DFT results

Pb₂Se₃ (R3̄m, No. 166), cell parameters taken from Sn₂Se₃ / vdW-DF3-opt1 / DOS within ~0.2 eV of EF: 0.495 states/eV per atom
LaMnSiN (P4/nmm), -3.6% uniaxial strain along [001] / BEEF-vdW / net magnetic moment μ: 0.3 μB/atom
FeNi₂B (Pnma, No. 62), +1.5% biaxial (001) strain at constant perpendicular cell length / GGA-PBEsol / nearest-neighbor distance averaged over all atoms: 2.039 Å / minimum distance from Ni to its nearest neighbors: 2.025 Å / largest Ni–ligand distance in the first coordination shell: 2.028 Å
Fe₃C (P6₃22, No. 182), biaxially strained by -0.75% in the (0001) plane / PET-OMat-S (machine-learned potential) / E_strain: 1.039 meV per atom / average in-plane stress (tensile positive): -2.212 GPa
C₁₆H₁₂S₂ (P2₁, No. 4) / r2SCAN+D3(BJ) (remark: doubtful: the cell isn't fully relaxed) / average volume per atom: 10 Å3/atom; vs experiment: volume = 10.77 Å³/atom (300 K, diffraction)
HoSI (Pmmn) / HSE06+D3(BJ) / net magnetic moment μ: 1.3 μB/atom
CaZnBiSb (I4/mmm, No. 139) / HSE / DOS within ~0.2 eV of EF: 0.079 states/eV per atom
infinite-layer LaNiO₂, external pressure of 5 GPa / PBEsol+U / DOS within ~0.2 eV of EF: 0.110 states/eV per atom / spin polarization ratio near the Fermi energy: 49.53 % / maximum site-projected spin moment: 0.947 μB
K2MnFCl4 (P4/mmm) / r²SCAN / average volume per atom: 25 Å3/atom
6H-SiC (P6₃mc, No. 186) / GGA-PBEsol / compression modulus: 222 GPa; vs experiment: bulk modulus = 216.5 GPa (6H, ultrasonic)
C₅H₈NO₃PS (P2₁/c, No. 14) / HSE06+D3 / a: 7.879 Å / b: 10.94 Å / length of lattice vector c: 9.074 Å / mass density: 1.648 g/cc / nearest-neighbor distance averaged over all atoms: 1.155 Å / angle between the a and c axes of the conventional cell: 95.48 °
Sr₂OTe (P4/nmm, No. 129), external pressure of 8 GPa / GGA-PBEsol / electron effective mass m*: 0.30 m_e
ordered Sr₀.₂₅Ca₀.₇₅Mg (P4/mmm, No. 123) / HSE / calculated bandgap energy: 0.0 eV
Ti₁₀B₅CSi₄ (Pm, No. 6) / SCAN+rVV10 / DOS within ~0.4 eV of EF: 0.439 states/eV per atom
TaCo₄Cu (F4̄3m, No. 216), biaxially strained by +1.5% in the (001) plane / PET-OMat-S (machine-learned potential) / E_strain: 4.333 meV per atom / average in-plane stress (tensile positive): 3.784 GPa
1T-HfS₂ / r2SCAN+D3(BJ) / compression modulus: 40 GPa; vs experiment: bulk modulus = 31.9 GPa
KCrOsO6 (P312) / PET-OMat-S (machine-learned potential) / compression modulus: 50 GPa
Ag₄Mg₅Tl (P4/mmm, No. 123), biaxially strained by +4.5% in the (001) plane / r²SCAN (remark: doubtful) / E_strain: 15.67 meV per atom
YInSe3 (R3m) / SG4 (remark: doubtful: it includes the strain energy of another functional's geometry) / E_form: -1.1 eV per atom
CrWF6 (R-3) / GGA-PBEsol (remark: doubtful) / mass density: 5.340 g/cc / nearest-neighbor distance averaged over all atoms: 1.988 Å / a: 5.263 Å / length of lattice vector c: 13.61 Å / avg. NN distance at the W site (6 neighbors): 1.983 Å
Al3Se3S (R-3m) / SevenNet-0 (machine-learned potential) / E_form: -0.8 eV per atom
Y₂Pt₄In₃ (P3̄m1, No. 164) / GGA-PBEsol (remark: doubtful: it relaxed to a cell whose proportions differ from the given one's by over 8%) / E_form: -0.8 eV per atom
Hf₃PtS₈ (P3̄m1, No. 164) / HSE06+D3 / calculated bandgap energy: 1.6 eV
CsAlS₂ (C2/c, No. 15), -1.5% [010] uniaxial strain / GGA-PBEsol / hole effective mass (harmonic mean over directions): 1.880 m_e / E_strain: 0.457 meV per atom / uniaxial stress (tension positive): -0.296 GPa